Calculated properties

formula & symmetry & case & method & remark & result & measured \\
\hline
ordered In$_{0.5}$GaAl$_{0.5}$O$_{3}$ & Cm, monoclinic & - & DFT (LDA) & - & average electron effective mass 0.25 m_e & - \\
silicon dioxide (SiO$_{2}$) & P6$_{2}$22, hexagonal & under 2.5 GPa pressure & Vashishta (force field) & - & mean atomic volume 12.7 Å³ per atom & SiO2 (P6222) at ambient pressure: volume = 13.23 Å³/atom (diffraction) \\
nickel disilicide (NiSi$_{2}$) & Fm-3m, cubic & - & WC & - & N(E) within ~0.2 eV of E$_{F}$ 0.304 states/eV per atom; average Fermi velocity 6.854 10⁵ m/s & - \\
InAl$_{2}$As$_{3}$ & P3m1, trigonal & -3% isotropic strain within the (0001) plane & DFT-PBEsol & - & total energy per atom referenced to zero strain 20.91 meV per atom; half-trace of the in-plane stress tensor (compression negative) -4.637 GPa & - \\
ordered GaP$_{0.625}$As$_{0.375}$ & Pm, monoclinic & +1% isotropic strain within the (100) plane & HSE06@PBE & - & calculated band gap 1.61 eV & - \\
tetragonal chalcocite (cuprous sulfide) & - & - & r²SCAN+D3(BJ)-ATM & - & mean atomic volume 14.4 Å³ per atom & volume = 15.02 Å³/atom (diffraction) \\
TiNbN2 & C2/m & - & DFT-PBEsol & - & smallest first-neighbour distance of nitrogen 2.077 Å; d$_{max}$ from N to its first coordination shell 2.190 Å & - \\
LiGdSe2 & R-3m & - & PW91 & - & largest atomic spin magnetic moment 6.921 μ_B & - \\
ordered Cd$_{0.5}$Zn$_{0.5}$S & P-4m2, tetragonal & -3% [100] uniaxial strain & DFT-PBE & without LO-TO splitting & top zone-centre optical mode 299 1/cm & - \\
tetragonal lanthanum dicarbide & I4/mmm, tetragonal & +1.6% [001] uniaxial strain & DFT-PBE & - & mean atomic volume 17.3 Å³ per atom & unstrained LaC2 (I4/mmm): volume = 16.95 Å³/atom (diffraction) \\
Mn2STe & P3m1 & - & DFT-PBEsol & doubtful & N(E) within ~0.2 eV of E$_{F}$ 0.158 states/eV per atom & - \\
D022 TaAl3 & I4/mmm & +2% uniaxial strain along [110] & DFT-r2SCAN & - & N(E) within ~0.2 eV of E$_{F}$ 0.136 states/eV per atom; total energy per atom referenced to zero strain 5.888 meV per atom; uniaxial stress σ (positive in tension) 5.860 GPa & - \\